Q: What does r2SCAN+SOC give for V2Cu (Fmmm, no. 69) (on the lattice of V2Pd)?
A: The lowest ω_opt(Γ) (< 0 if imaginary) is 115.3 cm^-1.

Task: estimate the r2SCAN result for Zr4Hf4SiGe3 (I4mm) (on the lattice of Zr4Ti4SiGe3).
Answer: ⟨dNN⟩ 2.706 Å and mean bond length between the Hf site and its 8 nearest neighbours 2.742 Å

Task: estimate the r2SCAN+D3(BJ) result for Li2ReCl6 (R-3, no. 148).
Answer: heat of formation -1.48 eV/atom

Task: estimate the MACE-MPA-0 (machine-learned potential) result for ScCoFeGe2 (I-4m2).
Answer: Voigt–Reuss–Hill shear modulus 47.77 GPa, Hill-averaged Young's modulus 127.3 GPa, C11 157.1 GPa, C12 86.29 GPa, C13 120.6 GPa and C33 209.7 GPa

Q: What does r2SCAN give for Ba4Si2Se3S5 (P1)?
A: The electron band mass is 0.66 m_e.

Task: estimate the r2SCAN result for ZnSiN2 (I-42d) (-0.5% biaxial strain in the (001) plane).
Answer: (001) out-of-plane strain 0.543 %

Q: What does MS2 give for RuIr7 (Fm-3m, no. 225)?
A: The heat of formation is -0.03 eV/atom.

Task: estimate the PET-MAD-S 1.6 (machine-learned potential) result for TaNbPd (P4/nmm, no. 129).
Answer: bulk modulus B0 153 GPa

Task: estimate the HSE12 result for YLaCu (Cmcm).
Answer: lowest ω_opt(Γ) (< 0 if imaginary) 54.55 cm^-1

Task: estimate the PET-MAD-S 1.6 (machine-learned potential) result for BaZrN2 (P4/nmm).
Answer: volume per atom 18.3 Å^3/atom

Q: What does r2SCAN give for Sr2NF (R-3m, no. 166)?
A: The bulk modulus B0 is 61 GPa.

Q: What does HSE06 give for Be3MgSeTe3 (R3m) (-2.4% uniaxial strain along [0001]) (remark: without LO-TO splitting)?
A: The top zone-centre optical mode is 559 cm^-1.

Task: estimate the rMS-RPBEl result for zinc-blende MgTe.
Answer: calculated bandgap 2.92 eV
In the lab, it shows a band gap of 3.67 eV (2 K).

Task: estimate the r2SCAN result for NaAgLiSb (P63mc, no. 186) (-0.5% biaxial strain in the (0001) plane) (remark: doubtful: the gap is so narrow that the bands may be crossed or inverted).
Answer: calculated bandgap 0.07 eV

Task: estimate the MACE-MPA-0+D3(BJ) (machine-learned potential) result for CaZrO3 (R-3c, no. 167).
Answer: lowest ω_opt(Γ) (< 0 if imaginary) -134.5 cm^-1

Q: What does PBEsol give for ordered Cd0.25Hg0.25Zn0.5S (R3m, no. 160)?
A: The mh* (harmonic average over directions) is 0.287 m_e, the Voigt–Reuss–Hill shear modulus is 23.04 GPa, the Hill-averaged Young's modulus is 62.04 GPa, the C11 is 99.43 GPa and the C12 is 48.28 GPa.

Q: What does MS2 give for L12 CrPt3 (Pm-3m) (remark: doubtful)?
A: The Fermi-surface average of vF is 3.104 10⁵ m/s.

Task: estimate the r2SCAN+D3(BJ) result for Te4O4SeS3 (Cm, no. 8).
Answer: mh* (harmonic average over directions) 0.760 m_e, highest Γ-point phonon frequency of the simulation cell 626.6 cm^-1 and alloy formation enthalpy from the P21/m parent compounds TeOSe and TeOS 1.431 meV per atom

Q: What does AM05 give for GaAlNAs (R3m, no. 160)?
A: The electronic DOS in a window of about ±0.2 eV centered on the Fermi energy is 0.159 states/eV per atom and the Fermi-surface average of vF is 5.165 10⁵ m/s.

Task: estimate the LDA result for NaAlSnTeSe3 (P1).
Answer: heat of formation -0.62 eV/atom

Q: What does SCAN+rVV10 give for BiSeBr (P63mc, no. 186)?
A: The volume per atom is 31.6 Å^3/atom.

Task: estimate the r2SCAN result for SrScAgSe3 (Cmcm, no. 63).
Answer: low-frequency dielectric constant 27.2

Task: estimate the r2SCAN result for Cs2H2FCl3 (Fmm2) (+2.4% uniaxial strain along [100], other dimensions held).
Answer: calculated bandgap 5.39 eV

Task: estimate the TM result for HfIr2Si2 (I4/mmm, no. 139).
Answer: electronic DOS in a window of about ±0.2 eV centered on the Fermi energy 0.307 states/eV per atom